LAK predicts that a sheet of WTe2 has an E_vac − E_VBM of 4.68 eV.
PBEsol predicts that L12 Co3Ta (-3% (111) biaxial strain) has an average volume per atom of 11.0 Å^3/atom. Experiment gives unstrained Co3Ta (Pm-3m) a volume of 12.36 Å³/atom (diffraction).
PET-MAD-S 1.6 (machine-learned potential) predicts that Ti2CO2 (No. 119) (+3% strain along the [100] axis, no transverse cell relaxation) (remark: without LO-TO splitting) has a maximum zone-center phonon frequency (no LO-TO splitting) of 734 1/cm.
PBE predicts that PTaO4 (No. 65) has a lowest optical-branch frequency at the BZ center (negative for an imaginary mode) of -467.3 1/cm.
r2SCAN gives HfBaO2 (No. 160) (remark: doubtful: it includes the strain energy of another functional's geometry) a formation energy of -2.50 eV per atom.
r2SCAN predicts that Sr2ZrTiO6 (I4/m) (-0.5% uniaxial strain along [001]) has an average volume per atom of 12.9 Å^3/atom.
PBEsol gives SnGe5S6 (Pm) an average of the 6 shortest interatomic distances from the S site of 2.737 Å.
Stillinger-Weber (force field) gives ordered Hg0.25Cd0.75S0.75Se0.25 (No. 156) (remark: without LO-TO splitting) a maximum zone-center phonon frequency (no LO-TO splitting) of 374 1/cm.
MACE-MPA-0 (machine-learned potential) predicts that In3P2As (No. 156) has a formation energy of -0.23 eV per atom.
PBE+D3(BJ) gives CaFCl (No. 194) (-1% (11-20) biaxial strain) a computed minimum vertical band gap of 5.671 eV.
rev-vdW-DF2 gives germanium (Ge) (No. 194) a N(E) within ~0.2 eV of E_F of 0.452 states/eV per atom.
PBE predicts that Hf9ReMn3As (P63/mmc) has a formation energy of -0.26 eV per atom.
r2SCAN predicts that InSc3YN5 (No. 160) has a hole effective mass (harmonic mean over directions) of 0.419 mₑ.
PBEsol gives WHfO5 (No. 31) (uniaxial strain ε = -1.5% along [100]) (remark: doubtful) a hole effective mass (harmonic mean over directions) of 1.299 mₑ.
r2SCAN gives Hf2CN (No. 166) a computed VBM–CBM gap of 0.00 eV.
LDA gives ordered Sn0.5Ge0.5Se0.5Te0.5 (No. 160) (uniaxial strain ε = +3% along [0001]) a strain energy per atom of 2.852 meV/atom and a uniaxial tensile stress (negative in compression) of 1.135 GPa.